Calculated properties

Compound; Symmetry; Theory; Remark; Result; experiment
As2MnSrZn; P-3m1, no. 164; r2SCAN+rVV10; -; "crystal density 5.29 g/cm^3; ΔE vs. competing phases 2 meV/atom; cohesive energy per atom 3.51 eV per atom"; -
LiMnFeO4; Cc; r2SCAN+U; -; V/N 9.7 Å³ per atom; -
O8SrTc2; P-3m1, no. 164; GGA-PBE; -; magnetic moment per atom 0.00 μB/atom; -
MnV2S4; C2/m; r²SCAN; the magnetic order is undecided; magnetic moment per atom 0.00 μB/atom; -
Br6Mg2Zr; P-3m1, no. 164; r2SCAN+rVV10; -; V/N 25.9 Å³ per atom; -
MgO3V; Cc, no. 9; r2SCAN+U; -; V/N 9.9 Å³ per atom; MgO3V (Cmmm): volume = 13.88 Å³/atom (diffraction)
BiO6RbSi2; C2, no. 5; HSE06; -; calculated smallest direct gap 5.52 eV; -
Cl10Ni3Tl4; I4/mmm, no. 139; r2SCAN+U+rVV10; -; "crystal density 5.57 g/cm^3; ΔE vs. competing phases 26 meV/atom"; -
Ni2O6Te; P-31m, no. 162; r²SCAN; -; heat of formation -0.96 eV per atom; -
Al5NiScSi; R3m, no. 160; r²SCAN; -; calculated VBM–CBM gap 0.00 eV; -
INbO2; Pnma, no. 62; r2SCAN+rVV10; -; V/N 21.2 Å³ per atom; -
Co3Fe11Ir2; Pm-3m, no. 221; r²SCAN; -; heat of formation -0.16 eV per atom; -